| formula | space group | case | theory | result | expt. |
|---|---|---|---|---|---|
| D019 Fe3Ga | - | -2% strain applied along the [0001] axis | GGA-PBEsol | lattice constant a 5.117 Å; lattice constant c 4.030 Å; density 8.620 g/cm³; mean distance to the nearest neighbour 2.470 Å; shortest distance from Fe to its first shell of neighbours 2.448 Å; longest distance from Fe to its first shell of neighbours 2.670 Å | - |
| ScAl2Ga2N5 | I-4m2 | biaxially strained by +0.5% in the (001) plane | HSE06 | lattice constant a 3.208 Å; lattice constant c 22.54 Å; density 4.417 g/cm³; mean distance to the nearest neighbour 1.940 Å; shortest distance from Sc to its first shell of neighbours 2.070 Å; longest distance from Sc to its first shell of neighbours 2.070 Å | - |
| AgAuIn2Te8 | P-1 | - | GGA-PBEsol | lattice constant a 6.763 Å; lattice constant b 6.842 Å; lattice constant c 8.505 Å; density 7.742 g/cm³; mean distance to the nearest neighbour 2.812 Å | - |
| Ti3Te | Pm-3n | - | r²SCAN | lattice constant a 5.180 Å; density 6.479 g/cm³; mean distance to the nearest neighbour 2.667 Å; shortest distance from Te to its first shell of neighbours 2.896 Å; longest distance from Te to its first shell of neighbours 2.896 Å | - |
| CsKUBr6 | F-43m | +0.5% biaxial strain in the (111) plane | GGA-PBEsol | lattice constant a 10.91 Å; density 4.555 g/cm³; mean distance to the nearest neighbour 2.990 Å; shortest distance from K to its first shell of neighbours 3.842 Å; longest distance from K to its first shell of neighbours 3.867 Å; strain normal to the (111) plane -0.341 % | - |
| Cs2CrV2O8 | Pba2 | - | PBE+U | lattice constant a 8.964 Å; lattice constant b 9.142 Å; lattice constant c 6.211 Å | - |
| ordered Cd0.2Hg0.8Se | I-4 | biaxially strained by -1.5% in the (001) plane | r²SCAN | lattice constant a 9.628 Å; lattice constant c 6.321 Å; density 7.424 g/cm³; mean distance to the nearest neighbour 2.664 Å; shortest distance from Se to its first shell of neighbours 2.655 Å; longest distance from Se to its first shell of neighbours 2.677 Å | - |
| cubic perovskite SrNbO3 | Pm-3m | biaxially strained by -0.8% in the (111) plane | r²SCAN | lattice constant a 4.028 Å; density 5.806 g/cm³; mean distance to the nearest neighbour 2.178 Å; shortest distance from Sr to its first shell of neighbours 2.833 Å; longest distance from Sr to its first shell of neighbours 2.864 Å; strain normal to the (111) plane 0.844 % | unstrained SrNbO3 (cubic perovskite, Pm-3m): a = 4.02 Å |
| RbLi2CrO4 | I-42m | ferromagnetic | GGA-PBEsol | lattice constant a 5.363 Å; lattice constant c 7.229 Å; density 3.440 g/cm³; mean distance to the nearest neighbour 1.928 Å | - |
| ordered LuW0.5Mo0.5 | P4mm | - | r²SCAN | lattice constant a 3.281 Å; lattice constant c 8.011 Å; density 12.13 g/cm³; mean distance to the nearest neighbour 2.841 Å; shortest distance from Lu to its first shell of neighbours 2.985 Å; longest distance from Lu to its first shell of neighbours 3.683 Å | - |
| Y2Zr2Rh3 | R-3m | biaxially strained by -1% in the (0001) plane | r²SCAN | lattice constant a 4.550 Å; lattice constant c 24.91 Å; density 7.461 g/cm³; mean distance to the nearest neighbour 2.802 Å; shortest distance from Rh to its first shell of neighbours 2.742 Å; longest distance from Rh to its first shell of neighbours 3.433 Å | - |
| Hf3Zr3PdSb2 | P-62m | - | r²SCAN | lattice constant a 7.787 Å; lattice constant c 3.686 Å; density 9.943 g/cm³; mean distance to the nearest neighbour 2.849 Å | - |
| Ti5W4Al | P4/mmm | - | r²SCAN | lattice constant a 3.202 Å; lattice constant c 15.57 Å; density 10.42 g/cm³; mean distance to the nearest neighbour 2.721 Å | - |
| SrMnZnP | P4/nmm | - | r²SCAN | lattice constant a 3.731 Å; lattice constant c 11.76 Å; density 4.847 g/cm³; mean distance to the nearest neighbour 2.586 Å | - |
| Pt6Cu8SnPb | P-1 | - | r²SCAN | lattice constant a 4.679 Å; lattice constant b 7.189 Å; lattice constant c 7.274 Å; density 14.51 g/cm³; mean distance to the nearest neighbour 2.628 Å; shortest distance from Pt to its first shell of neighbours 2.574 Å | - |
| C31H19N3 | Cc | 1.5 GPa | rVV10 | lattice constant a 16.18 Å; lattice constant b 13.87 Å; lattice constant c 8.652 Å; density 1.491 g/cm³; mean distance to the nearest neighbour 1.167 Å; shortest distance from H to its first shell of neighbours 1.084 Å | - |
| Zn2Ga2N2SO | Pm | - | GGA-PBEsol | lattice constant a 5.522 Å; lattice constant b 3.276 Å; lattice constant c 5.885 Å; density 5.403 g/cm³; mean distance to the nearest neighbour 1.980 Å; β of the conventional cell 91.47 ° | - |
| La2InO2 | I4/mmm | biaxially strained by +0.8% in the (001) plane | r²SCAN | lattice constant a 4.075 Å; lattice constant c 14.75 Å; density 5.758 g/cm³; mean distance to the nearest neighbour 2.656 Å; shortest distance from In to its first shell of neighbours 3.798 Å; longest distance from In to its first shell of neighbours 4.213 Å | - |
| Sr2UCdO6 | Fm-3m | - | r²SCAN | lattice constant a 8.533 Å; density 6.646 g/cm³; mean distance to the nearest neighbour 2.266 Å | - |
| MgZnMo2N4 | P-3m1 | -3.6% strain applied along the [0001] axis | r²SCAN | lattice constant a 2.917 Å; lattice constant c 10.44 Å; density 7.283 g/cm³; mean distance to the nearest neighbour 2.121 Å; shortest distance from Mo to its first shell of neighbours 2.109 Å; longest distance from Mo to its first shell of neighbours 2.119 Å | - |
| B2Al5As4Sb3 | R3m | - | r²SCAN | lattice constant a 3.990 Å; lattice constant c 69.39 Å; density 4.278 g/cm³; mean distance to the nearest neighbour 2.395 Å | - |
| CaCrMoO6 | Cm | - | GGA-PBEsol | lattice constant a 10.42 Å; lattice constant b 3.787 Å; lattice constant c 6.970 Å; density 3.535 g/cm³; mean distance to the nearest neighbour 1.817 Å; β of the conventional cell 104.0 ° | - |
| Ti3Si4C7 | R3m | - | r²SCAN | lattice constant a 3.165 Å; lattice constant c 55.66 Å; density 3.507 g/cm³; mean distance to the nearest neighbour 1.927 Å; shortest distance from Si to its first shell of neighbours 1.883 Å; longest distance from Si to its first shell of neighbours 1.927 Å | - |
| Pd5CuIn4 | P4/mmm | - | r²SCAN | lattice constant a 3.226 Å; lattice constant c 15.98 Å; density 10.53 g/cm³; mean distance to the nearest neighbour 2.770 Å | - |